{"compound": "(110) zinc-blende gallium antimonide surface", "space_group": "F-43m", "system": "8.6 Å slab", "measured": "ionisation energy = 4.76 eV (single crystal, (110) face, photoelectric threshold)", "method": "PBE", "ionization potential [eV]": 4.42}
{"compound": "VReS4", "system": "sheet", "method": "PBE", "EA [eV]": 4.48}
{"compound": "HfSnGe2Si2N8", "space_group": "Pm", "method": "PBE", "average distance from Sn to its 4 nearest neighbors [Å]": 2.040, "average distance from Hf to its 4 nearest neighbors [Å]": 2.034}
{"compound": "orthorhombic Bi₃Mg₂SbO₁₂", "space_group": "Cmm2", "method": "PBEsol", "cell volume per atom [Å³ per atom]": 12.4}
{"compound": "(110) tetragonal Al₄Co₃Ru surface", "space_group": "P4/mmm", "system": "10.1 Å slab", "method": "SevenNet-0 (machine-learned potential)", "surface energy [J/m²]": 2.21}
{"compound": "AgCu3O2", "space_group": "R-3m", "system": "Li substituting for Ag, 1 in 4", "method": "PBE", "remark": "doubtful", "lattice constant a [Å]": 5.854, "c-axis length [Å]": 8.646}
{"compound": "monoclinic WSSe", "space_group": "C2/m", "system": "sheet, 2 monolayers", "measured": "WSSe (alloy, P63/mmc): optical gap = 1.77 eV (1 layer, micro-photoluminescence peak)", "method": "HSE06@PBE", "calculated lowest direct band-gap energy E_dir [eV]": 1.967}
{"compound": "monoclinic Mo₄STe₇", "space_group": "Pm", "system": "sheet, 2 monolayers", "method": "vdW-DF-cx", "density of electronic states g(E) within roughly 0.2 eV on either side of the Fermi level [states/eV per atom]": 0.323}
{"compound": "(110) tetragonal ZnAgPt₂ surface", "space_group": "P4/mmm", "system": "8.1 Å slab", "method": "r²SCAN", "density of electronic states g(E) within roughly 0.2 eV on either side of the Fermi level [states/eV per atom]": 0.424}
{"compound": "(11-20) rhombohedral ZnSiCS surface", "space_group": "R3m", "system": "6.6 Å slab", "method": "PBEsol", "surface energy [J/m²]": 1.01}
{"compound": "(11-20) trigonal GaInP₂ surface", "space_group": "P3m1", "system": "6.0 Å slab", "measured": "bulk Ga0.5In0.5P (alloy, F-43m): band gap = 1.9 eV (298 K, direct, random alloy (disordered Ga/In))", "method": "HSE06", "calculated bandgap energy [eV]": 1.79}
{"compound": "(11-20) theta-tantalum nitride surface", "system": "5.9 Å slab", "method": "PW91", "density of electronic states g(E) within roughly 0.2 eV on either side of the Fermi level [states/eV per atom]": 0.559}
{"compound": "monoclinic Mo₄S₄SeTe₃", "space_group": "Cm", "system": "Nb at the Mo position (next to 4 S and 2 Se), 1 in every 8 substituted", "method": "PBE+D3(BJ)", "substitution energy [eV]": -1.04}
{"compound": "In3AlO6", "space_group": "R3", "system": "neutral Li interstitial, 40-atom cell", "method": "r²SCAN", "calculated max. energy gap near E_F [eV]": 2.397, "calculated ε(lowest unoccupied) − ε(highest occupied) [eV]": 0.000}
{"compound": "trigonal Ti₂HfC₃", "space_group": "P-3m1", "method": "TPSS", "density of electronic states g(E) within roughly 0.4 eV on either side of the Fermi level [states/eV per atom]": 0.154}
{"compound": "rhombohedral CdPO₃", "space_group": "R3", "method": "PBE+D3(BJ)", "lattice constant a [Å]": 5.611, "c-axis length [Å]": 18.55, "D_calc [g cm⁻³]": 3.771, "mean NN distance [Å]": 1.701, "average distance from Cd to its 3 nearest neighbors [Å]": 2.247}